Simulation summary

hexagonal molybdenum disilicide, +3.6% biaxial strain in the (0001) plane, other dimensions held | PET-OMAD-S (machine-learned potential) (remark: without LO-TO splitting) | highest zone-center phonon frequency 380 cm⁻¹ [experimental value: unstrained MoSi2 (I4/mmm): highest zone-centre phonon = 440 cm⁻¹ (Raman scattering)]
Pd3In2 in R-3m | DFT (PBE) | volume 18 Å³ per atom
wurtzite indium(III) antimonide | DFT (PBEsol) | lowest optical phonon at the zone centre (negative if imaginary) 28.66 cm⁻¹
lanthanum bismuth gallium oxide (LaBiGa$_2$O$_6$) in R3 | SevenNet-0+D3(BJ) (machine-learned potential) | bulk modulus 140 GPa